Computed values

KNa2CuO2 (I4mm), no spin by r2SCAN => formation energy from the elements -1.23 eV per atom
Ag2SeO4 (Fddd) by HSEsol => formation energy from the elements -0.50 eV per atom; vs measured: formation enthalpy -420.5 kJ/mol (compiled standard enthalpy of formation)
Sc4Si2N (Pbam) by r2SCAN => formation energy from the elements -0.95 eV per atom
Pd5ErSi (P4/mmm) by r2SCAN => formation energy from the elements -0.88 eV per atom
AuNaTe (P63/mmc) by HSEsol => formation energy from the elements -0.58 eV per atom
Fe13Ge3 (Pm-3m) by r2SCAN => formation energy from the elements -0.03 eV per atom
Ti4O (Pmmm) by r2SCAN => formation energy from the elements -1.22 eV per atom
GaCoFe3 (R-3m) by r2SCAN => formation energy from the elements -0.14 eV per atom
NiMgO3 (P63/mmc) by r2SCAN+U => formation energy from the elements -1.19 eV per atom
YMg2Pt (Cmcm) by r2SCAN+rVV10 => formation energy from the elements -0.74 eV per atom
In9SnTe6 (I4/m) by r2SCAN+rVV10 => formation energy from the elements -0.24 eV per atom
BeGeN2 (Pna21) by r2SCAN => formation energy from the elements -0.75 eV per atom
GdRuIn5 (P4/mmm) by r2SCAN+rVV10 => formation energy from the elements -0.40 eV per atom
La2AuSi3 (Fmmm) by r2SCAN => formation energy from the elements -0.91 eV per atom
Cr4AlSe8 (F-43m) by r2SCAN => formation energy from the elements -0.84 eV per atom
CsAsSe3 (P21) by r2SCAN+rVV10 => formation energy from the elements -0.62 eV per atom
WSb3C8N8H20F24 (P1) by r2SCAN+rVV10 => formation energy from the elements -1.29 eV per atom
A15 V3Sb by r2SCAN => formation energy from the elements -0.28 eV per atom
Al2CuAgO4 (P-6m2) by r2SCAN+rVV10 => formation energy from the elements -2.27 eV per atom
chalcostibite-type copper antimony diselenide by r2SCAN+D4 => formation energy from the elements -0.25 eV per atom; vs measured: formation enthalpy -98.4 kJ/mol (at 298 K, by electromotive force measurements)
NiCaTeO6 (P312) by r2SCAN+U => formation energy from the elements -1.65 eV per atom
Ca16PN8F7 (P-1) by HSE06 => formation energy from the elements -1.84 eV per atom
YNi3Ge2 (C2/m) by r2SCAN => formation energy from the elements -0.62 eV per atom
Ba8Nb7VO28 (Cm) by r2SCAN => formation energy from the elements -3.07 eV per atom
Ir2TaMg (I4/mmm) by r2SCAN => formation energy from the elements -0.68 eV per atom
HoSbTe3 (R3m) by r2SCAN+rVV10 => formation energy from the elements -0.87 eV per atom
InY6Si2 (Immm) by r2SCAN => formation energy from the elements -0.62 eV per atom
Zr15MnPb16O48 (P1) by r2SCAN => formation energy from the elements -2.64 eV per atom
In6CaSrBaO12 (P-6) by r2SCAN => formation energy from the elements -2.22 eV per atom
VCrS3 (P21/m) by r2SCAN => formation energy from the elements -1.13 eV per atom
La3Pd7Ge4 (C2/m) by r2SCAN => formation energy from the elements -0.85 eV per atom
Pt4La4Sr (Pnma) by r2SCAN => formation energy from the elements -1.08 eV per atom